ordered In<sub>0.75</sub>Ga<sub>0.25</sub>P<sub>0.75</sub>As<sub>0.25</sub> (space group Cm, no. 8), +1.2% (001) biaxial strain by evGW@r2SCAN → calculated minimum direct band gap 1.081 eV
Ag<sub>2</sub>GeTe<sub>2</sub>S (space group Cmc2<sub>1</sub>, no. 36) by evGW0@r2SCAN → calculated minimum direct band gap 0.861 eV
α-cristobalite germania (space group P4<sub>1</sub>2<sub>1</sub>2, no. 92), +1% (110) biaxial strain by PBE0 → calculated minimum direct band gap 6.204 eV; vs experimental value: unstrained GeO2 (rutile, P42/mnm): band gap = 4.68 eV
indium monotelluride (space group Fmm2, no. 42) by HSE12 → calculated minimum direct band gap 1.299 eV; vs experimental value: InTe (tetragonal TlSe-type, I4/mcm): band gap = 0.4 eV (77 K, scanning tunnelling spectroscopy)
Tl<sub>4</sub>AgBr<sub>3</sub>I<sub>2</sub> (space group C2/m, no. 12) by DD-RSH-CAM+SOC → calculated minimum direct band gap 3.434 eV
ordered MgS<sub>0.2</sub>Se<sub>0.8</sub> (space group I4/mmm, no. 139), +0.75% (001) biaxial strain by hybrid DFT (HSE06) → calculated minimum direct band gap 2.927 eV
Mg4SnTe5 (space group Immm) by hybrid DFT (HSE06) → calculated minimum direct band gap 1.390 eV
AcScTeO<sub>6</sub> (space group P312, no. 149), [0001] axis strained uniaxially by +2% by DFT (PBEsol) → calculated minimum direct band gap 2.902 eV
ordered K<sub>0.5</sub>Na<sub>0.5</sub>BaBr<sub>3</sub> (space group R3, no. 146), -1.5% (0001) biaxial strain by GW (G0W0@r2SCAN) → calculated minimum direct band gap 7.213 eV
BaPbF<sub>4</sub> (space group P4/mmm, no. 123) by hybrid DFT (HSE06) → calculated minimum direct band gap 6.410 eV, directionally averaged hole effective mass (harmonic mean) 2.350 m0
KLiSe (space group P4/nmm, no. 129) by rev-vdW-DF2 → calculated minimum direct band gap 2.569 eV
BeZnTe<sub>2</sub> (space group R3m, no. 160), +2.4% (0001) biaxial strain by r2SCAN0 → calculated minimum direct band gap 3.670 eV
KLi2Sb (space group Pmmn), on the lattice of KLi2As by PBEsol+D3 → calculated minimum direct band gap 0.906 eV
MgZn<sub>6</sub>Se<sub>7</sub> (space group R3m, no. 160) by PBEsol+D3(BJ) → calculated minimum direct band gap 1.471 eV
Te<sub>2</sub>Se (space group P6<sub>3</sub>mc, no. 186), [1-100] axis strained uniaxially by +2% by evGW0@PBEsol → calculated minimum direct band gap 0.737 eV
anatase-type ZrO2 (space group I41/amd) by DD-r2SCANH → calculated minimum direct band gap 6.894 eV; vs experimental value: ZrO2 (monoclinic, P21/c): smallest direct gap = 5.3 eV (electron energy loss spectroscopy)